α-tantalum hemicarbide in P-3m1, (0001)-plane biaxial strain: -3.6% by PET-MAD-S 1.6 (machine-learned potential) → volume per atom 13 Å3/atom; vs experiment: unstrained Ta2C (P-3m1): volume = 13.77 Å³/atom (293 K, diffraction)
elemental mercury (Hg) in P6/mmm by r2SCAN → volume per atom 27 Å3/atom; vs experiment: Hg (P21/c): volume = 45.13 Å³/atom (diffraction)
strontiofluorite (strontium fluoride) by r2SCAN → volume per atom 16 Å3/atom; vs experiment: volume = 16.26 Å³/atom (diffraction)
RhPtCuAl3 in P4mm by r2SCAN → volume per atom 14 Å3/atom
wurtzite aluminum nitride in P6_3mc, (0001)-plane biaxial strain: +2% by PBEsol → volume per atom 11 Å3/atom; vs experiment: unstrained AlN (P63mc): volume = 10.43 Å³/atom (diffraction)
zinc-blende AlP in F-43m, +0.8% uniaxial strain along [001] by PBEsol → volume per atom 20 Å3/atom
AlB2-type titanium diboride in P6/mmm, uniaxial [1-100] strain of +1.2% by PET-MAD-S 1.6 (machine-learned potential) → volume per atom 9 Å3/atom; vs experiment: unstrained TiB2 (P6/mmm): volume = 8.55 Å³/atom (diffraction)
niobium subcarbide (Nb2C) in P-3m1 by PBE → volume per atom 14 Å3/atom
AlSrSiH in P3m1, (0001)-plane biaxial strain: -0.75% by r2SCAN → volume per atom 19 Å3/atom
antifluorite rubidium sulphide in Fm-3m, external pressure of 4 GPa by r2SCAN+rVV10 → volume per atom 33 Å3/atom; vs experiment: Rb2S (Fm-3m) at ambient pressure: volume = 37.31 Å³/atom (diffraction)
rutile SnO2 in P42/mnm, at 12 GPa by PBEsol → volume per atom 12 Å3/atom; vs experiment: SnO2 (P42/mnm) at ambient pressure: volume = 11.91 Å³/atom (diffraction)
ordered Cd0.5Hg0.5Se in P3m1 by PBE+D3(BJ) → volume per atom 29 Å3/atom
β1-Cu3Al in Fm-3m, at 15 GPa by PET-MAD-S 1.6 (machine-learned potential) → volume per atom 11 Å3/atom
wulfenite (lead(II) molybdate) in I4_1/a by PET-OMAD-S (machine-learned potential) → volume per atom 15 Å3/atom; vs experiment: volume = 14.88 Å³/atom (diffraction)
Zr2CN in P4/nmm, 2 + 2 superlattice by PBEsol → volume per atom 12 Å3/atom
B2 nickel monoaluminide by LDA → volume per atom 11 Å3/atom; vs experiment: volume = 11.96 Å³/atom (diffraction)
ordered AlP0.5Sb0.5 in P-4m2, uniaxial [100] strain of +2% by PET-OMat-S (machine-learned potential) → volume per atom 25 Å3/atom
cubic perovskite lithium barium fluoride, external pressure of 4 GPa by PET-OMat-S (machine-learned potential) → volume per atom 13 Å3/atom
NiAs-type SnCu in P63/mmc, -2% uniaxial strain along [0001] by SevenNet-0 (machine-learned potential) → volume per atom 19 Å3/atom; vs experiment: unstrained SnCu (P63/mmc): volume = 19.33 Å³/atom (diffraction)
TaNbMoC2 in R3m by AM05 → volume per atom 12 Å3/atom
anatase (titania) by PET-OMAD-S (machine-learned potential) → volume per atom 11 Å3/atom; vs experiment: volume = 12.01 Å³/atom (diffraction)
VW3 in Fm-3m by PET-OMAD-S (machine-learned potential) → volume per atom 15 Å3/atom
beta-cobalt aluminide, (001)-plane biaxial strain: +0.8% by PBE → volume per atom 12 Å3/atom
TiBr2 in Fm-3m by PBEsol → volume per atom 23 Å3/atom